Compound; Space group; System; Method; Remark; IP [eV]; experiment
ZnB4O7; Cmcm; (110) surface; r2SCAN meta-GGA; -; 7.38; -
monoclinic Ca2 Ga2 Ge1 O7; P21; (10-2) surface plane; r2SCAN meta-GGA; -; 6.24; -
Cs2AgBiCl6 double perovskite; -; (111) surface plane; r2SCAN+rVV10; -; 5.47; Cs2AgBiCl6 (Fm-3m): ionisation energy = 6 eV (film, UPS)
monoclinic Al2 As4 Ca3; C2/c; (101) surface plane; r2SCAN+rVV10; -; 4.27; -
monoclinic Ga2 Na2 S3; C2/m; (131) surface plane; r2SCAN+rVV10; -; 4.79; -
orthorhombic Ho1 I1 Te1; Pmmn; (001) surface plane; r2SCAN+rVV10; 4f levels left out; 5.81; -
Ba2Sn3S8; C2/m; (31-1) surface; r2SCAN meta-GGA; -; 5.92; -
Bi3AsTe2; C2/c; (100) surface; r2SCAN+rVV10; -; 4.27; -